orthorhombic ZnO (zinc oxide) (space group Cmc21) / r2SCAN / calculated band gap 1.2 eV [experimental value: ZnO (phase not stated): band gap 3.37 eV (intrinsic ZnO)]
orthorhombic AlIn3N2Sb2 (space group Pmm2), under uniaxial strain of -2.4% in the [010] direction, other dimensions fixed / PBEsol / density of states within about 0.2 eV of the Fermi level 0.361 states/eV per atom / energy relative to the unstrained cell 5.056 meV/atom / uniaxial stress, positive in tension -2.933 GPa
tetragonal CdPbPF (space group P4/nmm) / rVV10 / shear modulus (Hill average) 14.20 GPa / Young's modulus (Hill average) 39.25 GPa / elastic constant C11 105.6 GPa / elastic constant C12 36.16 GPa / elastic constant C13 39.84 GPa
cadmoselite (cadmium selenide) / r2SCAN+rVV10 / volume 29 Å³ per atom [experimental value: volume 28.05 Å³/atom (diffraction)]
orthorhombic Ba2GeO4 (barium orthogermanate) (space group Pnma) / SevenNet-0 (machine-learned potential) / volume 18 Å³ per atom
monoclinic ordered Si0.5Ge0.5 (space group P21/m), (001)-plane biaxial strain: +2%, cell clamped out of plane / GFN1-xTB (tight binding) / calculated band gap 0.3 eV [experimental value: Si0.5Ge0.5 (alloy, amorphous): optical gap 1.43 eV (film, hydrogenated a-Si,Ge:H, about 50 at.% Ge, magnetron sputtered, Tauc plot)]
cubic LaSc3 (space group Fm-3m) / PBE / density of states within about 0.2 eV of the Fermi level 1.647 states/eV per atom / mean Fermi velocity 2.325 10⁵ m/s / shear modulus (Hill average) 17.13 GPa / Young's modulus (Hill average) 45.70 GPa / elastic constant C11 50.40 GPa / elastic constant C12 43.61 GPa
orthorhombic MnSe (manganese selenide) (space group Cmc21), under uniaxial strain of +2% in the [010] direction, other dimensions fixed / PBEsol / largest spin moment on one atom 3.950 μB / energy relative to the unstrained cell 1.187 meV/atom / uniaxial stress, positive in tension 1.169 GPa